Calculated properties

FeRuP2 (space group #5) by PET-OMat-S (machine-learned potential) -> volume 13 A^3/atom
VIrRh4 (space group #65) by DFT-PBEsol -> volume 13 A^3/atom
NiAg2Cu4 (space group #107) by r2SCAN+rVV10 -> volume 13 A^3/atom
NbZn (space group #129) by r2SCAN+D3(BJ)+SOC -> volume 16 A^3/atom
CaRuCoSi2 (space group #119) by DFT-PBEsol -> volume 16 A^3/atom
FeCu2Co2Pt4 (space group #8) by DFT-r2SCAN -> volume 13 A^3/atom
CaNiSi2 (space group #63) by DFT-HSE06 -> volume 17 A^3/atom
PtAg2 (space group #10) by PET-OMat-S (machine-learned potential) -> volume 17 A^3/atom
PbGeO4 (space group #30) by MACE-MPA-0 (machine-learned potential) -> volume 12 A^3/atom
Zn2Si2PSb2As (space group C2) by DFT-HSE06 -> volume 24 A^3/atom
SrLaTeSe (space group #160) by PET-OMat-S (machine-learned potential) -> volume 32 A^3/atom
RuPt5Pd4 (space group #123) by PET-OMAD-S (machine-learned potential) -> volume 15 A^3/atom
MgI2 (space group #166) by r2SCAN+D3(BJ) -> volume 34 A^3/atom; vs lab value: MgI2 (P-3m1): volume = 34.18 Å³/atom (150 K, diffraction)
AgIn2BiTe2 (space group #119) by DFT-PBEsol -> volume 35 A^3/atom
LiAlSe2 (space group #33) by DFT-HSE06 -> volume 23 A^3/atom
MgZrSc5Sn (space group #38) by HISS -> volume 23 A^3/atom